Calculated properties

Formula & Space group & Theory & Remark & Formation energy [eV/atom] & lab value \\
\hline
CdHg2Zn2Te5 & Imm2 & DFT-PBEsol & - & -0.28 & - \\
epsilon-Ti2N & P42/mnm & DFT (LDA) & - & -1.70 & formation enthalpy = -397.4 kJ/mol (handbook value quoted as experimental) \\
Cs2 O1 & R$\bar{3}$m, rhombohedral & SevenNet-l3i5 (machine-learned potential) & - & -0.99 & formation enthalpy = -345.9 kJ/mol (298 K, thermochemical tables) \\
Hf1 Nb2 O8 Zr1 & P422, tetragonal & DFT-PBE & - & -2.91 & - \\
Pb4Sn4S4Te3Se & R3m & DFT-PBE & - & -0.47 & - \\
Ge3 O8 Si1 & C2/m, monoclinic & r2SCAN+D3(BJ) & - & -2.12 & - \\
Sn2Ge2Te3S3 & P21 & rVV10 & - & -0.29 & - \\
As3 Nb1 P1 Ta1 & Cm, monoclinic & DFT-PBE & - & -0.54 & - \\
NaBH4 & P42/nmc & DFT (r2SCAN) & doubtful: it includes the strain energy of another functional's geometry & -0.38 & NaBH4 (cubic, Fm-3m): formation enthalpy = -192 kJ/mol \\
In2 N5 Sc3 & Immm, orthorhombic & PET-MAD-S 1.6 (machine-learned potential) & - & -1.30 & - \\
Al5 As1 In2 P3 Sb3 & Cm, monoclinic & DFT-PBEsol & - & -0.26 & - \\
Pt1 S4 Sn1 & C2/m, monoclinic & rSCAN & doubtful: it includes the strain energy of another functional's geometry & -0.48 & - \\